{"compound": "AgNO3", "space_group": "#167", "method": "GGA-PBEsol", "volumetric mass density [g cm⁻³]": 6.176, "average distance from each atom to its closest neighbor [Å]": 1.892, "unit cell dimension a [Å]": 5.080, "c lattice constant [Å]": 12.26, "mean bond length between the N site and its 6 nearest neighbours [Å]": 1.844, "experiment": "AgNO3 (Pbca): density = 4.352 g/cm³ (292 K)"}
{"compound": "palladium telluride (Pd2Te)", "space_group": "#194", "method": "r²SCAN", "volumetric mass density [g cm⁻³]": 9.651, "average distance from each atom to its closest neighbor [Å]": 2.696, "unit cell dimension a [Å]": 3.954, "c lattice constant [Å]": 8.654, "mean bond length between the Pd site and its 7 nearest neighbours [Å]": 2.726}
{"compound": "InAlGa2S6", "space_group": "Cm", "method": "HSE", "volumetric mass density [g cm⁻³]": 3.864, "average distance from each atom to its closest neighbor [Å]": 2.318, "unit cell dimension a [Å]": 15.87, "unit-cell parameter b [Å]": 3.698, "c lattice constant [Å]": 7.096, "∠(a, c) of the conventional cell [deg]": 102.2}
{"compound": "Ca4Mg2BiAsSb2", "space_group": "#6", "method": "GGA-PBEsol", "volumetric mass density [g cm⁻³]": 4.363, "average distance from each atom to its closest neighbor [Å]": 2.869, "unit cell dimension a [Å]": 7.541, "unit-cell parameter b [Å]": 4.553, "c lattice constant [Å]": 8.174, "∠(a, c) of the conventional cell [deg]": 92.95}
{"compound": "Ru-Cu compound RuCu3", "space_group": "#187", "method": "r²SCAN", "volumetric mass density [g cm⁻³]": 9.911, "average distance from each atom to its closest neighbor [Å]": 2.547, "unit cell dimension a [Å]": 2.582, "c lattice constant [Å]": 8.466, "mean bond length between the Ru site and its 12 nearest neighbours [Å]": 2.613}
{"compound": "GaBr2I", "space_group": "#12", "method": "r2SCAN+rVV10", "volumetric mass density [g cm⁻³]": 4.507, "average distance from each atom to its closest neighbor [Å]": 2.808, "unit cell dimension a [Å]": 10.58, "unit-cell parameter b [Å]": 4.407, "c lattice constant [Å]": 5.688, "∠(a, c) of the conventional cell [deg]": 97.93}
{"compound": "Cd3Mn2SeTe4", "space_group": "#119", "method": "r²SCAN", "remark": "not the ground state", "volumetric mass density [g cm⁻³]": 5.293, "average distance from each atom to its closest neighbor [Å]": 2.744, "unit cell dimension a [Å]": 4.545, "c lattice constant [Å]": 31.48, "mean bond length between the Mn site and its 4 nearest neighbours [Å]": 2.676}
{"compound": "AgGa3P2Se2", "space_group": "P-4m2", "method": "r²SCAN", "volumetric mass density [g cm⁻³]": 4.956, "average distance from each atom to its closest neighbor [Å]": 2.416, "unit cell dimension a [Å]": 3.894, "c lattice constant [Å]": 11.86, "mean bond length between the Ga site and its 4 nearest neighbours [Å]": 2.387}
{"compound": "Nb-Pd-Al compound NbPdAl", "space_group": "#107", "method": "r²SCAN", "volumetric mass density [g cm⁻³]": 8.086, "average distance from each atom to its closest neighbor [Å]": 2.655, "unit cell dimension a [Å]": 2.888, "c lattice constant [Å]": 11.14, "mean bond length between the Al site and its 12 nearest neighbours [Å]": 2.759}
{"compound": "Ti2NbMg", "space_group": "P4/mmm", "method": "r²SCAN", "volumetric mass density [g cm⁻³]": 4.747, "average distance from each atom to its closest neighbor [Å]": 2.833, "unit cell dimension a [Å]": 3.317, "c lattice constant [Å]": 6.770, "mean bond length between the Mg site and its 14 nearest neighbours [Å]": 3.161}
{"compound": "monoclinic YNbO4", "method": "r²SCAN", "volumetric mass density [g cm⁻³]": 5.527, "average distance from each atom to its closest neighbor [Å]": 1.953, "unit cell dimension a [Å]": 7.081, "unit-cell parameter b [Å]": 10.98, "c lattice constant [Å]": 5.092, "∠(a, c) of the conventional cell [deg]": 131.8, "experiment": "density = 5.57 g/cm³ (β-fergusonite, calculated from cell), a = 7.645, b = 10.999, c = 5.317 Å (structure refinement by Weitzel & Schröcke, on the paper's own axes)"}
{"compound": "Zr4CN3", "space_group": "Cmmm", "method": "r²SCAN", "volumetric mass density [g cm⁻³]": 7.061, "average distance from each atom to its closest neighbor [Å]": 2.300, "unit cell dimension a [Å]": 6.535, "unit-cell parameter b [Å]": 9.235, "c lattice constant [Å]": 3.265, "mean bond length between the Zr site and its 6 nearest neighbours [Å]": 2.309}
{"compound": "LiCu2N2", "space_group": "I4/mmm", "method": "r²SCAN", "volumetric mass density [g cm⁻³]": 5.730, "average distance from each atom to its closest neighbor [Å]": 1.921, "unit cell dimension a [Å]": 3.417, "c lattice constant [Å]": 8.046, "mean bond length between the N site and its 5 nearest neighbours [Å]": 2.003}
{"compound": "HfWTiN3", "space_group": "P-3m1", "method": "r²SCAN", "volumetric mass density [g cm⁻³]": 12.04, "average distance from each atom to its closest neighbor [Å]": 2.171, "unit cell dimension a [Å]": 3.096, "c lattice constant [Å]": 15.02, "mean bond length between the W site and its 6 nearest neighbours [Å]": 2.185}
{"compound": "B2 CoTi", "space_group": "Pm-3m", "method": "r²SCAN", "volumetric mass density [g cm⁻³]": 6.648, "average distance from each atom to its closest neighbor [Å]": 2.588, "unit cell dimension a [Å]": 2.988, "mean bond length between the Ti site and its 12 nearest neighbours [Å]": 2.721, "experiment": "a = 2.995 Å (CsCl type)"}
{"compound": "Be5MgS4Te2", "space_group": "P3m1", "method": "GGA-PBEsol", "volumetric mass density [g cm⁻³]": 3.466, "average distance from each atom to its closest neighbor [Å]": 2.195, "unit cell dimension a [Å]": 3.696, "c lattice constant [Å]": 18.34, "mean bond length between the Be site and its 4 nearest neighbours [Å]": 2.256}